formula & symmetry & system & functional & remark & highest zone-center phonon frequency [cm-1] & experimental value \\
\hline
half-Heusler YNiBi & - & - & vdW-DF2 & without LO-TO splitting & 158 & - \\
CdZnTe2 & P3m1 & - & MACE-MPA-0 (machine-learned potential) & without LO-TO splitting & 156 & - \\
MgZn3O4 & I-42m & - & rigid-ion Morse (force field) & without LO-TO splitting & 623 & - \\
α-quartz SiO2 & P3121 & +2% biaxial strain in the (0001) plane & BKS (force field) & without LO-TO splitting & 1227 & unstrained SiO2 (P3221): highest zone-centre phonon 1157 cm⁻¹ (1.5 K, infrared reflectivity fit) \\
Hf2ZrCN2 & P3m1 & - & PET-OMAD-S (machine-learned potential) & without LO-TO splitting & 624 & - \\
Zr3Si3N8 & Pm & - & PET-OMat-S (machine-learned potential) & without LO-TO splitting & 925 & - \\
CdSiN2 & R3m & at 16 GPa & MACE-MPA-0 (machine-learned potential) & without LO-TO splitting & 1069 & - \\
osbornite (titanium nitride) & - & -3.6% [111] uniaxial strain & PBE & without LO-TO splitting & 532 & - \\
iron selenide & - & 2D sheet, both in-plane lattice constants changed by +0.5% & MACE-MPA-0 (machine-learned potential) & without LO-TO splitting & 276 & - \\
rocksalt silver bromide & - & +0.5% equibiaxial strain in (111) & PW91 & without LO-TO splitting & 71 & unstrained AgBr (Fm-3m): highest zone-centre phonon 79 cm⁻¹ (290 K, far-infrared reflection) \\
ringwoodite (magnesium orthosilicate) & - & - & r²SCAN+D4 & without LO-TO splitting & 838 & highest zone-centre phonon 834 cm⁻¹ (Raman) \\
Zr3Ag & Pm-3m & -0.5% equibiaxial strain in (001) & AM05 & without LO-TO splitting & 203 & - \\
epsilon-indium monoselenide & - & +2% biaxial (0001) strain at constant perpendicular cell length & PBE+D3(BJ) & without LO-TO splitting & 216 & unstrained InSe (P-6m2): highest zone-centre phonon 226 cm⁻¹ (Raman scattering) \\
BiSbBr6 & - & sheet & PET-OMAD-S (machine-learned potential) & without LO-TO splitting & 194 & - \\
HgZnTe2 & R3m & +2.4% equibiaxial strain in (0001) & PET-MAD-S 1.6 (machine-learned potential) & without LO-TO splitting & 172 & - \\
CoRu3Ni2Si3 & I-4m2 & - & SevenNet-l3i5 (machine-learned potential) & without LO-TO splitting & 343 & - \\